PET-OMat-S+D3(BJ) (machine-learned potential) run on 2H-WSe2, Rh incorporated on the W sublattice, 1 in every 8 substituted finished: substitution energy E_sub = 1.89 eV
r2SCAN run on CoFe (P4mm), neutral B interstitial, 32-atom cell, Co-rich finished: defect formation energy = 1.74 eV
HSE06 run on W7Ag(100) surface (Cmmm), slab thickness = 4.7 Å finished: DOS within ~0.2 eV of E_F = 0.497 states/eV per atom
r2SCAN run on Mg2HgZn3S6 (Cm), neutral vacancy on the Zn sublattice (site 3 of 3), pure-element reservoirs, 36-atom supercell finished: defect formation energy = 4.17 eV
r2SCAN+SOC run on Pt3Pd4Au (C2/m) finished: DOS within ~0.4 eV of E_F = 1.323 states/eV per atom
PBEsol run on Ti2PtNiAl2 (P-6m2) finished: bulk modulus K = 160 GPa
vdW-DF-C09 run on WS3 (Pm-3m) finished: volume = 25.2 Å³ per atom
r2SCAN run on Y3Se2(10-11) surface (R-3c), slab thickness = 11.3 Å finished: average distance from each atom to its closest neighbor = 2.785 Å, slab thickness between the outermost nuclei = 10.31 Å, smallest interatomic separation = 2.731 Å
r2SCAN run on Hf3Rh4Pt (P4/mmm) finished: volume = 16.3 Å³ per atom
LDA run on SnWMoS6 (Cm) (remark: doubtful: it includes the strain energy of another functional's geometry) finished: formation enthalpy = -0.66 eV per atom
HSE12 run on Ta2AlC MAX phase, Sn incorporated on the Al sublattice, 1 in every 8 substituted finished: DOS within ~0.4 eV of E_F = 0.255 states/eV per atom
PBEsol run on Sr2As(100) surface (I4/mmm), slab thickness = 4.8 Å finished: vacuum work function = 2.24 eV
PET-MAD-S 1.6 (machine-learned potential) run on AuCu3 (I4/mmm) finished: volume = 13.1 Å³ per atom [experiment: AuCu3 (Pm-3m): volume = 13.08 Å³/atom (diffraction)]
vdW-DF run on Mg8SiGe3 (Pm-3m) finished: shear sound speed (polycrystalline) = 4.060 km/s, elastic-constant Debye temperature T_D = 469.7 K
PBEsol run on YZr3C2S2(11-20) surface (P3m1), slab thickness = 3.4 Å finished: calculated band gap = 0.00 eV
LDA run on SnSi2Ge3 (C2/m), (100) surface, 17.2 Å film, hydrogen-capped finished: E_vac − E_VBM = 4.44 eV
HSE06@PBE run on Ga5NP4 (Imm2) finished: calculated band gap = 1.04 eV
PET-MAD-S 1.6 (machine-learned potential) run on ZrTa2NbN4 (P4mm) finished: bulk modulus K = 263 GPa
LDA run on In5GaP6 (C2) (remark: doubtful: the result may owe much to the strain of another method's geometry) finished: calculated band gap = 0.63 eV
r2SCAN+D3(BJ) run on Bi5SbS3Te6 (Cm), atomically thin sheet, thickness of 2 layers finished: m_e* = 0.16 m_e
r2SCAN run on TiSi(010) surface (Cmcm), slab thickness = 4.7 Å finished: γ_surf = 1.76 J m-2
MS0 run on LaYRuPd (F-43m), Co substituting for Ru, 1 in 8 (remark: doubtful: it includes the strain energy of another functional's geometry) finished: substitution energy E_sub = 0.42 eV
optB88-vdW run on Ta2AlO6 (P42/mnm), (001) surface, 17.9 Å film finished: E_vac − E_VBM = 5.43 eV
PBEsol run on AlB2-type NbB2 (P6/mmm), N substituting for B, 1 in 16 finished: DOS within ~0.4 eV of E_F = 0.367 states/eV per atom